LiUSiO₅ (Aem2)
functional: r²SCAN
ΔHf: -3.08 eV atom⁻¹

Sn₂SiS₄ (P2₁)
functional: r2SCAN+rVV10
ΔHf: -0.61 eV atom⁻¹

TeCl (C2/m)
functional: r2SCAN+rVV10
ΔHf: -0.49 eV atom⁻¹

Sc₂MoC₂N (Immm)
functional: r²SCAN
ΔHf: -0.88 eV atom⁻¹

SrSiTeO₆ (P312)
functional: r²SCAN
ΔHf: -2.31 eV atom⁻¹

Ti₂BSb (P6₃/mmc)
functional: r²SCAN
ΔHf: -0.60 eV atom⁻¹

SrCeO₃ (strontium cerium oxide) (Pnma)
functional: r²SCAN
ΔHf: -3.43 eV atom⁻¹
experiment: formation enthalpy = -1687 kJ/mol (298.15 K, solution calorimetry in HCl + KI)

LiPdH (P42/mmc)
functional: GGA-PBEsol
ΔHf: -0.39 eV atom⁻¹

CaZn₂Al₂ (I4/mmm)
functional: r2SCAN+rVV10
ΔHf: -0.33 eV atom⁻¹

RbKWO₄ (C2/m)
functional: GGA-PBEsol
ΔHf: -2.21 eV atom⁻¹

Dy3Rh2PdBi3 (P-62m)
functional: r²SCAN
ΔHf: -0.83 eV atom⁻¹

NbMnSi (P6̄2m)
functional: r²SCAN
ΔHf: -0.60 eV atom⁻¹

La₂ThBe₃Si₃ (P6₃/mmc)
functional: r2SCAN+rVV10
ΔHf: -0.64 eV atom⁻¹

TlBiF4 (P4/mmm)
functional: r²SCAN
ΔHf: -2.36 eV atom⁻¹

Ca₃Rh₃SiAs₂ (P6̄2m)
functional: r²SCAN
ΔHf: -0.99 eV atom⁻¹

RaTa₂N₄ (I4/mmm)
functional: r²SCAN
ΔHf: -1.21 eV atom⁻¹

Ca₂Ga₂Te (R3̄m)
functional: r²SCAN
ΔHf: -1.07 eV atom⁻¹

LiInI (C2/m)
functional: r2SCAN+rVV10
ΔHf: -0.82 eV atom⁻¹

SnF₂ (tin difluoride) (P4̄2₁m)
functional: r²SCAN
ΔHf: -2.39 eV atom⁻¹
experiment: SnF2 (C2/c): formation enthalpy = -648.5 kJ/mol (298.15 K)

Lu₂Pd₂Pb (Cmmm)
functional: r2SCAN+rVV10
ΔHf: -0.83 eV atom⁻¹

(H3O)NO3 (R3)
functional: r2SCAN+D4
ΔHf: -0.72 eV atom⁻¹

Na₂CdTiS₄ (I4̄)
functional: r2SCAN+rVV10
ΔHf: -1.25 eV atom⁻¹

Tl₂(C₃H₆)(B₁₂H₁₂) (P3)
functional: r2SCAN+rVV10
ΔHf: -0.16 eV atom⁻¹

Ti₂O (dititanium monoxide) (Pnnm)
functional: r²SCAN
ΔHf: -1.97 eV atom⁻¹

PbInS₂ (R3̄m)
functional: r²SCAN
ΔHf: -0.55 eV atom⁻¹

LiThPt (P-62m)
functional: r²SCAN
ΔHf: -0.85 eV atom⁻¹

Al₂UO₆ (P4₂/mnm)
functional: r²SCAN
ΔHf: -3.22 eV atom⁻¹

Tl₄BaS₃ (I4/mcm)
functional: r²SCAN
ΔHf: -0.86 eV atom⁻¹

Li₂Mo₃Ir₁₅ (C2/m)
functional: r²SCAN
ΔHf: -0.26 eV atom⁻¹

Lu₂NCl₂ (P3̄m1)
functional: rev-vdW-DF2
ΔHf: -2.12 eV atom⁻¹

NaTl₂BiCl₆ (Fm3̄m)
functional: r2SCAN+rVV10
ΔHf: -1.38 eV atom⁻¹

MgZrPt (F4̄3m)
functional: GGA-PBEsol
ΔHf: -0.56 eV atom⁻¹